DFT results

[rSCAN] hcp Ni [P6_3/mmc, #194]: density of electronic states g(E) within roughly 0.2 eV on either side of the Fermi level = 1.676 states/eV per atom, DOS spin polarization near EF = -82.88 %, largest local spin magnetic moment μ_spin = 0.835 μ_B; vs expt.: Ni (Fm-3m): ordered moment 0.62 μB (for Ni, neutron scattering)
[DFT (PBE)] Na2ReMoO6 [R-3]: density of electronic states g(E) within roughly 0.2 eV on either side of the Fermi level = 0.275 states/eV per atom
[DFT-LDA] SrPd2As2 (strontium palladium arsenide) [I4/mmm, #139], P = 4 GPa: density of electronic states g(E) within roughly 0.2 eV on either side of the Fermi level = 0.352 states/eV per atom
[DFT (PBEsol)] intermetallic TaNbCr4 [F-43m, #216], ε_biax = +2% in the (001) plane: density of electronic states g(E) within roughly 0.2 eV on either side of the Fermi level = 1.006 states/eV per atom, elastic strain energy = 8.711 meV atom⁻¹, average of the two in-plane principal stresses (tension taken as positive) = 5.058 GPa
[DFT (PBE)] RuTaO4 (ruthenium tantalum oxide) [Cmmm, #65]: density of electronic states g(E) within roughly 0.2 eV on either side of the Fermi level = 0.547 states/eV per atom, DOS spin polarization near EF = -49.65 %, largest local spin magnetic moment μ_spin = 0.773 μ_B
[optB88-vdW] BaMn2SbBi [P3m1], on the lattice of CaMn2SbBi: density of electronic states g(E) within roughly 0.2 eV on either side of the Fermi level = 0.462 states/eV per atom, largest local spin magnetic moment μ_spin = 3.297 μ_B
[DFT (PBEsol)] Hf2S3Te3, two-dimensional crystal, biaxial in-plane strain ε = +2%: density of electronic states g(E) within roughly 0.2 eV on either side of the Fermi level = 0.210 states/eV per atom, elastic strain energy = 4.598 meV atom⁻¹, average in-plane stress σ2D (+ tensile, − compressive) = 1.323 N/m
[DFT (PBE)] intermetallic Hf3W3Ga2 [R32, #155], ε_biax = +1.5% in the (0001) plane: density of electronic states g(E) within roughly 0.2 eV on either side of the Fermi level = 0.998 states/eV per atom, elastic strain energy = 5.182 meV atom⁻¹, average of the two in-plane principal stresses (tension taken as positive) = 3.161 GPa
[DFT (r2SCAN)] intermetallic CaHgBi [F-43m, #216]: density of electronic states g(E) within roughly 0.2 eV on either side of the Fermi level = 0.650 states/eV per atom, mean Fermi speed = 4.804 10⁵ m/s
[rSCAN] fluorite-type Al2Cu: density of electronic states g(E) within roughly 0.2 eV on either side of the Fermi level = 0.269 states/eV per atom, mean Fermi speed = 11.88 10⁵ m/s
[DFT (PBEsol)] C40 Ge2V: density of electronic states g(E) within roughly 0.2 eV on either side of the Fermi level = 0.635 states/eV per atom
[DFT (PBE)] Ca2BiTaO6 (calcium bismuth tantalum oxide) [P4/mmm, #123], using the Sr2BiTaO6 cell parameters: density of electronic states g(E) within roughly 0.2 eV on either side of the Fermi level = 0.090 states/eV per atom